DFT results

Q: What does r2SCAN+D3(BJ) give for monoclinic Ti₂ZrSe₆ (space group C2/m)?
A: The lattice constant a is 16.23 Å, the lattice constant b is 3.631 Å, the lattice constant c is 7.563 Å, the density is 5.130 g/cm³, the mean distance to the nearest neighbour is 2.565 Å and the β of the conventional cell is 106.3 °.

Task: estimate the r²SCAN result for monoclinic Ni₅Ge (space group C2/m).
Answer: lattice constant a 7.754 Å, lattice constant b 3.557 Å, lattice constant c 4.955 Å, density 9.316 g/cm³, mean distance to the nearest neighbour 2.451 Å and β of the conventional cell 107.3 °

Q: What does r²SCAN give for monoclinic Ca₆LiNa₂N₃Se₃ (space group C2/m) (biaxial ε∥ = +3%, (100) plane)?
A: The lattice constant a is 10.87 Å, the lattice constant b is 6.949 Å, the lattice constant c is 8.275 Å, the density is 3.049 g/cm³, the mean distance to the nearest neighbour is 2.447 Å and the strain normal to the (100) plane is -1.528 %.

Q: What does HSE06+D3 give for trigonal Sn₄HfSe₁₀ (space group P3̄m1)?
A: The lattice constant a is 3.797 Å, the lattice constant c is 31.74 Å, the density is 6.046 g/cm³, the mean distance to the nearest neighbour is 2.690 Å, the shortest distance from Hf to its first shell of neighbours is 2.674 Å and the longest distance from Hf to its first shell of neighbours is 2.674 Å.

Task: estimate the r2SCAN+D3(BJ) result for orthorhombic S (sulphur) (space group Pnnm) (at 4.5 GPa).
Answer: lattice constant a 4.165 Å, lattice constant b 8.814 Å, lattice constant c 13.60 Å, density 2.560 g/cm³, mean distance to the nearest neighbour 2.036 Å and shortest distance from S to its first shell of neighbours 2.033 Å
In the lab, S (Pnnm) shows a = 4.725, b = 9.104, c = 14.532 Å (diffraction, on the paper's own axes). In the lab, S (cyclododecasulfur (S12), orthorhombic, Pnnm) at ambient pressure shows a density of 2.04 g/cm³ (single crystal).

Q: What does HSE give for RbBrCl2 (space group R-3m) (+2% biaxial strain in the (0001) plane)?
A: The lattice constant a is 6.299 Å, the lattice constant c is 11.62 Å, the density is 2.948 g/cm³, the mean distance to the nearest neighbour is 2.643 Å, the shortest distance from Br to its first shell of neighbours is 2.381 Å and the longest distance from Br to its first shell of neighbours is 2.381 Å.

Q: What does r²SCAN give for monoclinic Ni₂Mg₂Si₃ (space group C2/m) (at 2 GPa)?
A: The lattice constant a is 9.118 Å, the lattice constant b is 3.754 Å, the lattice constant c is 6.247 Å, the density is 4.349 g/cm³, the mean distance to the nearest neighbour is 2.364 Å and the shortest distance from Si to its first shell of neighbours is 2.288 Å.

Q: What does r2SCAN+rVV10 give for β-SnSe (space group Cmcm)?
A: The lattice constant a is 4.251 Å, the lattice constant b is 11.81 Å, the lattice constant c is 4.233 Å, the density is 6.181 g/cm³, the mean distance to the nearest neighbour is 2.706 Å and the shortest distance from Se to its first shell of neighbours is 2.706 Å.
Experimentally, SnSe (orthorhombic distorted rock salt, Pnma) has a density of 6.18 g/cm³ (300 K).

Task: estimate the r²SCAN result for Ti2CrCN2 (space group Fmm2) (at 4 GPa).
Answer: lattice constant a 4.216 Å, lattice constant b 4.217 Å, lattice constant c 12.59 Å, density 5.570 g/cm³, mean distance to the nearest neighbour 2.071 Å and shortest distance from Ti to its first shell of neighbours 2.069 Å

Q: What does r²SCAN give for monoclinic NiPd₂Ti₅Si₈ (space group Pm) (biaxial ε∥ = +2%, (001) plane)?
A: The lattice constant a is 6.471 Å, the lattice constant b is 3.768 Å, the lattice constant c is 9.650 Å, the density is 5.199 g/cm³, the mean distance to the nearest neighbour is 2.466 Å and the shortest distance from Ni to its first shell of neighbours is 2.417 Å.

Q: What does r²SCAN give for tetragonal InPdMg₅ (space group P4/mmm)?
A: The lattice constant a is 4.560 Å, the lattice constant c is 7.075 Å, the density is 3.869 g/cm³ and the mean distance to the nearest neighbour is 2.816 Å.

Q: What does r²SCAN give for MgTi2TaO6 (space group R3) (-1.6% biaxial strain in the (0001) plane)?
A: The lattice constant a is 5.079 Å, the lattice constant c is 14.08 Å, the density is 6.286 g/cm³, the mean distance to the nearest neighbour is 2.002 Å, the shortest distance from O to its first shell of neighbours is 1.974 Å and the longest distance from O to its first shell of neighbours is 2.124 Å.

Q: What does r²SCAN give for TaNb3N4 (space group P21/m) (at 12 GPa) (remark: doubtful: the cell's symmetry or starting geometry may have kept it from a lower structure)?
A: The lattice constant a is 6.223 Å, the lattice constant b is 4.316 Å, the lattice constant c is 6.955 Å, the density is 10.29 g/cm³, the mean distance to the nearest neighbour is 2.125 Å and the shortest distance from N to its first shell of neighbours is 2.059 Å.

Q: What does r²SCAN give for monoclinic Sn₄CuPd₂Ni (space group C2/m) (uniaxial strain ε = +2.4% along [001])?
A: The lattice constant a is 12.82 Å, the lattice constant b is 3.980 Å, the lattice constant c is 7.204 Å, the density is 8.844 g/cm³, the mean distance to the nearest neighbour is 2.605 Å and the shortest distance from Pd to its first shell of neighbours is 2.596 Å.

Q: What does GGA-PBEsol give for orthorhombic In₂Se (indium(I) selenide) (space group Fmm2) (at 1.5 GPa)?
A: The lattice constant a is 4.405 Å, the lattice constant b is 11.39 Å, the lattice constant c is 5.983 Å, the density is 6.829 g/cm³, the mean distance to the nearest neighbour is 2.850 Å and the shortest distance from In to its first shell of neighbours is 2.850 Å.
In the lab, In2Se (phase not stated) at ambient pressure shows a density of 6.17 g/cm³.

Q: What does GGA-PBEsol give for orthorhombic Pd₃Fe₂ (space group Cmcm) (parallel spin configuration)?
A: The lattice constant a is 13.51 Å, the lattice constant b is 4.606 Å, the lattice constant c is 4.342 Å, the density is 10.60 g/cm³ and the mean distance to the nearest neighbour is 2.628 Å.

Q: What does HSE give for monoclinic Al₂Cd₂SiGeO₈F₂ (space group C2) (uniaxial strain ε = -0.8% along [010])?
A: The lattice constant a is 6.452 Å, the lattice constant b is 8.530 Å, the lattice constant c is 7.062 Å, the density is 5.170 g/cm³, the mean distance to the nearest neighbour is 1.805 Å and the shortest distance from Al to its first shell of neighbours is 1.837 Å.

Task: estimate the r²SCAN result for TaNbW2 (space group Pmmm) (-1.5% biaxial strain in the (001) plane).
Answer: lattice constant a 3.180 Å, lattice constant b 4.480 Å, lattice constant c 4.661 Å, density 16.04 g/cm³, mean distance to the nearest neighbour 2.747 Å and shortest distance from W to its first shell of neighbours 2.747 Å

Q: What does GGA-PBEsol give for CaLa2O4 (space group Fd-3m)?
A: The lattice constant a is 10.07 Å, the density is 4.972 g/cm³ and the mean distance to the nearest neighbour is 2.374 Å.

Task: estimate the GGA-PBEsol result for Ti2Mn2Ir2GaSi (space group C222) (spins 120° spiral).
Answer: lattice constant a 5.898 Å, lattice constant b 5.904 Å, lattice constant c 5.919 Å, density 11.08 g/cm³ and mean distance to the nearest neighbour 2.548 Å

Task: estimate the r²SCAN result for Sr3SnHf2O9 (space group P4/mmm) (at 1.5 GPa).
Answer: lattice constant a 4.087 Å, lattice constant c 12.21 Å, density 7.184 g/cm³, mean distance to the nearest neighbour 2.204 Å and mean distance from the Sr site to its 12 nearest neighbours 2.886 Å

Q: What does r²SCAN give for Sc3Ag3MnSe8 (space group R-3m)?
A: The lattice constant a is 7.694 Å, the lattice constant c is 20.07 Å, the density is 5.544 g/cm³ and the mean distance to the nearest neighbour is 2.664 Å.

Task: estimate the GGA-PBEsol result for chalcopyrite silver aluminium telluride.
Answer: lattice constant a 6.284 Å, lattice constant c 12.12 Å, density 5.414 g/cm³ and mean distance to the nearest neighbour 2.662 Å
Experimentally, it has a = 6.309, c = 11.85 Å (chalcopyrite, 298 K).

Task: estimate the HSE result for monoclinic Zn₂Cd₃STe₄ (space group Cm) (at 1 GPa).
Answer: lattice constant a 14.55 Å, lattice constant b 4.389 Å, lattice constant c 10.75 Å, density 5.610 g/cm³, mean distance to the nearest neighbour 2.599 Å and shortest distance from Te to its first shell of neighbours 2.641 Å

Task: estimate the r²SCAN result for cubic ordered V₃As₀.₇₅P₀.₂₅ (space group Fm3̄).
Answer: lattice constant a 9.368 Å, density 7.004 g/cm³ and mean distance to the nearest neighbour 2.391 Å

Task: estimate the r²SCAN result for tetragonal CdMgCs₂P₂ (space group P4̄m2).
Answer: lattice constant a 4.521 Å, lattice constant c 8.686 Å, density 4.344 g/cm³ and mean distance to the nearest neighbour 2.984 Å

Task: estimate the HSE result for tetragonal InCs₂F₅ (space group P4/mmm).
Answer: lattice constant a 6.762 Å, lattice constant c 4.263 Å, density 4.052 g/cm³ and mean distance to the nearest neighbour 2.358 Å

Task: estimate the GGA-PBEsol result for tetragonal Ni₆FeW (space group P4/mmm) (at 5 GPa).
Answer: lattice constant a 3.527 Å, lattice constant c 7.005 Å, density 11.28 g/cm³, mean distance to the nearest neighbour 2.474 Å, shortest distance from Ni to its first shell of neighbours 2.467 Å and longest distance from Ni to its first shell of neighbours 2.504 Å

Task: estimate the r2SCAN+D3(BJ) result for triclinic C₂₈H₃₀O₂S₂ (space group P1̄) (at 4 GPa).
Answer: lattice constant a 4.555 Å, lattice constant b 7.468 Å, lattice constant c 14.26 Å, density 1.601 g/cm³, mean distance to the nearest neighbour 1.163 Å and shortest distance from C to its first shell of neighbours 1.077 Å
When C28H30O2S2 (P-1) is measured, a = 5.118, b = 7.873, c = 15.815 Å (single crystal, 293 K, single-crystal X-ray diffraction, on the paper's own axes).

Task: estimate the r²SCAN result for monoclinic Mg₂Sr₃As₄ (space group C2/m).
Answer: lattice constant a 16.38 Å, lattice constant b 4.442 Å, lattice constant c 7.099 Å, density 4.238 g/cm³, mean distance to the nearest neighbour 2.787 Å and β of the conventional cell 112.0 °

Task: estimate the r²SCAN result for orthorhombic Ni₂Cu₂RhTi (space group Imm2).
Answer: lattice constant a 4.658 Å, lattice constant b 4.717 Å, lattice constant c 6.622 Å, density 9.023 g/cm³ and mean distance to the nearest neighbour 2.459 Å

Task: estimate the r2SCAN+D3(BJ) result for C6H9N3S2 (space group P21) (-1.2% biaxial strain in the (001) plane).
Answer: lattice constant a 6.031 Å, lattice constant b 7.366 Å, lattice constant c 10.20 Å, density 1.373 g/cm³, mean distance to the nearest neighbour 1.177 Å and shortest distance from S to its first shell of neighbours 1.672 Å